When VB2 [R-3m] (+1.6% uniaxial strain along [0001]) is calculated with PBEsol+DMFT, the calculated VBM–CBM gap is 0.00 eV. Experiment gives unstrained VB2 (P6/mmm) a band gap of 0 eV (a metal, no gap).

We ran DFT (PBEsol) on In2AlPSb2 [Cm] (at 2 GPa) and found that its V/N is 28.3 A^3/atom.

When FeNi2Te4 [C2/m] (+1% biaxial strain in the (001) plane) is calculated with r2SCAN meta-GGA, the lowest optical-branch frequency at the BZ center (negative for an imaginary mode) is 56.33 1/cm.

When B2 NiAl [Pm-3m, cubic] (strained +4.5% in shear between [110] and [001]) is calculated with r2SCAN meta-GGA (remark: without LO-TO splitting), the highest Γ-point phonon frequency is 341 1/cm.

We ran rev-vdW-DF2 on Y4ZnGe3 [P4/mmm] and found that its calculated VBM–CBM gap is 0.00 eV.

When GaBNAs [P-6m2, hexagonal] is calculated with r²SCAN+rVV10, the V/N is 16.0 A^3/atom.

When ordered ZrGe0.25Sn0.75 [P-43m, cubic] is calculated with PET-OMat-S (machine-learned potential), the lowest optical-branch frequency at the BZ center (negative for an imaginary mode) is -40.86 1/cm.

When Hf3Sb [Pm-3m, cubic] is calculated with rev-vdW-DF2, the E_form is -0.27 eV per atom.

When L12 Pt3Ag [Pm-3m] (+2.4% biaxial strain in the (001) plane, other dimensions held) is calculated with EAM (force field), the lowest optical-branch frequency at the BZ center (negative for an imaginary mode) is 73.80 1/cm.

When β-GaN (under 4 GPa) is calculated with PET-OMat-S (machine-learned potential), the lattice thermal conductivity at 300 K, averaged over x, y and z is 226.3 W/m·K and the mean κ_lat of the monoisotopic crystal at T = 300 K is 321.2 W/m·K. In the lab, GaN (P63mc) at ambient pressure shows a thermal conductivity of 230 W/(m K) (295 K).

We ran optB88-vdW on LuIr [P63/mmc] and found that its calculated VBM–CBM gap is 0.00 eV.

We ran r2SCAN meta-GGA on Mo2CrMn3 [R-3m, rhombohedral] (biaxial ε∥ = +0.5%, (0001) plane) and found that its lowest optical-branch frequency at the BZ center (negative for an imaginary mode) is 135.1 1/cm.